Simulation summary

Compound; Space group; Case; Method; Volume [Å^3/atom]; expt.
Zr₂Sn₃Se₁₀; C2/m; -1.6% [010] uniaxial strain; DFT-LDA; 24; -
W3S2Se2Te2; P3m1; P3m1 order with 4% unlike pairs; r²SCAN+D3(BJ); 22; -
Ta₂MoS₂Se₄; P3m1; -; r²SCAN+rVV10; 21; -
FeGe₂F₆; P1̄; under biaxial strain of -1% in the (001) plane; rev-vdW-DF2; 16; -
Mn2Pd3Ni5; P4/mmm; -; DFT (PBEsol); 12; -
CaPb₃; Pm3̄m; -; DFT-LDA; 27; volume 29.25 Å³/atom (diffraction)
Ta₅Se₄; I4/m; -; CHGNet 0.3.0 (machine-learned potential); 20; -
La3AuGa5; P-62m; -; DFT (PBEsol); 22; -